Simulation summary

[rev-vdW-DF2] potassium aurate in Pmmm, orthorhombic: enthalpy of formation = -0.91 eV atom⁻¹
[r2SCAN+U+rVV10] FeBr2·2H2O in Cm, monoclinic: enthalpy of formation = -0.98 eV atom⁻¹
[DFT-r2SCAN] NbIn2 in P4/nmm, tetragonal: enthalpy of formation = 0.09 eV atom⁻¹
[DFT-r2SCAN] GeTcO4 in Cmcm, orthorhombic: enthalpy of formation = -1.57 eV atom⁻¹
[r2SCAN+U] Gd2WO6 in P2_12_12_1, orthorhombic: enthalpy of formation = -3.23 eV atom⁻¹; vs lab value: Gd2WO6 (C2/c): formation enthalpy -2824 kJ/mol, or -3.252 eV/atom
[DFT-r2SCAN] TlAgO2 in P63/mmc: enthalpy of formation = -0.54 eV atom⁻¹
[r2SCAN+rVV10] Ti2Pt2BeSi in P2_1/m, monoclinic: enthalpy of formation = -0.93 eV atom⁻¹
[DFT-r2SCAN] CuInGaO4 in P2/m, monoclinic: enthalpy of formation = -1.59 eV atom⁻¹
[r2SCAN+rVV10] Ti2N2ICl in P2/c: enthalpy of formation = -1.64 eV atom⁻¹
[DFT-r2SCAN] BaSrTiGeO6 in R3m: enthalpy of formation = -2.92 eV atom⁻¹
[DFT-r2SCAN] cubic Laves phase Au2Bi: enthalpy of formation = 0.02 eV atom⁻¹
[r2SCAN+rVV10] Ti2Te3I in P-3m1, trigonal: enthalpy of formation = -0.83 eV atom⁻¹
[DFT-r2SCAN] K3AlC6 in Pm-3m, cubic: enthalpy of formation = 0.26 eV atom⁻¹
[r2SCAN+D4] aluminum trichloride in P2_1/c, monoclinic: enthalpy of formation = -1.77 eV atom⁻¹; vs lab value: AlCl3 (C2/m): formation enthalpy -704.3 kJ/mol, or -1.825 eV/atom (298.15 K, evaluated thermochemical table)
[DFT-r2SCAN] Hf3NiPd2Al3 in P-62m: enthalpy of formation = -0.73 eV atom⁻¹
[DFT-r2SCAN] NFO in P4_122, tetragonal: enthalpy of formation = -1.58 eV atom⁻¹; vs lab value: NiFe2O4 (Fd-3m): formation enthalpy -1084 kJ/mol (298 K)
[DFT-HSE06] hematite (iron sesquioxide): enthalpy of formation = -1.76 eV atom⁻¹; vs lab value: formation enthalpy -824.2 kJ/mol (haematite, 298.15 K)
[r2SCANh] NaZnAlN2 in P21/m: enthalpy of formation = -0.71 eV atom⁻¹
[r2SCAN+rVV10] KTiCuAs2 in I-4m2: enthalpy of formation = -0.74 eV atom⁻¹
[HSEsol] Li2SnS3 in C2/m, monoclinic: enthalpy of formation = -1.01 eV atom⁻¹
[DFT-r2SCAN] Ba2Cu2ThS5 in C2/m: enthalpy of formation = -1.81 eV atom⁻¹
[DFT-r2SCAN] TaNbO4I2 in P2_1/m, monoclinic: enthalpy of formation = -2.28 eV atom⁻¹
[DFT-r2SCAN] Th2Ti4H9 in R3: enthalpy of formation = -0.44 eV atom⁻¹
[DFT-r2SCAN] magnesium aluminum oxide spinel: enthalpy of formation = -3.27 eV atom⁻¹; vs lab value: formation enthalpy -552.8 kcal/mol (spinel, 298 K)
[DFT-r2SCAN] KAg3Bi2O6 in C2, monoclinic: enthalpy of formation = -0.86 eV atom⁻¹
[DFT-PBE] TiMoS2 in P-3m1, trigonal: enthalpy of formation = -0.90 eV atom⁻¹
[DFT-r2SCAN] CsClF in I4/mcm, tetragonal: enthalpy of formation = -1.93 eV atom⁻¹
[DFT-r2SCAN] Ti3TaC4 in C2/m: enthalpy of formation = -0.96 eV atom⁻¹
[r2SCAN+D4] AsBr3Cl2 in P6_3/mmc, hexagonal: enthalpy of formation = -0.36 eV atom⁻¹
[DFT-PBE] Nb3C2 in R-3m, rhombohedral, spin polarisation off: enthalpy of formation = -0.55 eV atom⁻¹
[DFT-r2SCAN] LaGaGe in P-6m2, hexagonal, spin polarisation off: enthalpy of formation = -0.83 eV atom⁻¹
[DFT-r2SCAN] ZrIr2Cu in I4/mmm: enthalpy of formation = -0.49 eV atom⁻¹